First-principles data

(11-20) Ta₃W₂Mo surface [P3m1], 9.1 Å thin film by optPBE-vdW (remark: doubtful: it includes the strain energy of another functional's geometry) -> surface energy γ 2.77 J/m²
(110) CaIr₂Sn₂ surface [P4/nmm], 8.7 Å thin film by r²SCAN -> calculated electronic band gap 0.00 eV
La₅RuTe₄, (001)-oriented slab, slab thickness of about 10 Å, surface indexed in the ordered cell by HSE -> density of states within about 0.2 eV of the Fermi energy 0.500 states/eV per atom
Ag₂ClBr [Fmm2] by AM05 -> calculated electronic band gap 1.62 eV
triiron silicide [Fm-3m] by rev-vdW-DF2 -> density of states within about 0.4 eV of the Fermi energy 0.917 states/eV per atom, spin polarization near the Fermi level 6.90 %, maximum local spin moment 2.505 μ_B [measured: ordered moment = 1.35 μB (DO3 ordered, for Fe, polarized neutron diffraction)]
(10-10) Mg₂Pd₃Sb surface [P-3m1], 11.7 Å thin film by vdW-DF3-opt1 -> density of states within about 0.2 eV of the Fermi energy 0.411 states/eV per atom
Ba₃Sr₂CaO₆ [P-62m] by r²SCAN -> mean atomic volume 18.2 Å³ per atom
delafossite PdCoO₂, point defect Bi_Co, 14.3% Bi doping by r2SCAN-L -> density of states within about 0.4 eV of the Fermi energy 0.393 states/eV per atom